Calculated properties

| compound | symmetry | case | expt. | theory | result |
|---|---|---|---|---|---|
| monoclinic ordered Sn0.25Si0.25Ge0.5 | #12 | biaxial ε∥ = +1%, (001) plane | - | PBE | a 14.02 Å; unit-cell parameter b 4.203 Å; length of lattice vector c 7.188 Å; calculated density 4.655 g/cc; avg. NN distance rNN 2.496 Å; shortest Ge–neighbor distance in the first coordination shell 2.424 Å |
| InGa3B2As6 | P3m1 | - | - | PET-OMAD-S (machine-learned potential) | bulk modulus 74 GPa |
| cubic SrHfO3 | Pm-3m | +0.8% uniaxial strain along [110] | SrHfO3 (Pnma): band gap = 6.1 eV (film, spectroscopic ellipsometry) | HSE06@PBE | theoretical Eg^dir 5.797 eV |
| β-MoSi2 | #180 | biaxial ε∥ = +3%, (0001) plane | - | PBEsol | lowest zone-centre optic mode frequency (negative when imaginary) 187.4 cm⁻¹ |
| cubic perovskite BaTiO3 | - | optimized at 4 GPa from an initial Imma geometry | BaTiO3 (cubic perovskite, Pm-3m) at ambient pressure: bulk modulus = 200 GPa | rigid-ion Morse (force field) | bulk modulus 181 GPa |
| tetragonal Pb2CuTeO6 | #87 | - | - | PBEsol | volume per atom 12.9 Å³/atom |
| tetragonal SiS2 | #122 | - | - | HSE06@PBE | theoretical Eg^dir 4.428 eV |
| tetragonal SrCaZr2O6 | #121 | uniaxial strain ∥ [001]: +2% | - | HSE06@PBE | theoretical energy gap 5.66 eV |
| rhombohedral SbAgF4 | #166 | - | - | optB88-vdW | volume per atom 15.6 Å³/atom |
| monoclinic Ga2Cd3SnO8 | #8 | - | - | PBEsol | theoretical Eg^dir 0.185 eV |
| α-Sr2VO4 | #139 | - | - | WC | N(E) within ~0.2 eV of EF 0.338 states/eV per atom; degree of spin polarisation around EF 83.02 %; highest spin magnetic moment among all atomic sites 0.684 μB |
| trigonal YScAlN3 | #156 | - | - | PBE | volume per atom 11.6 Å³/atom |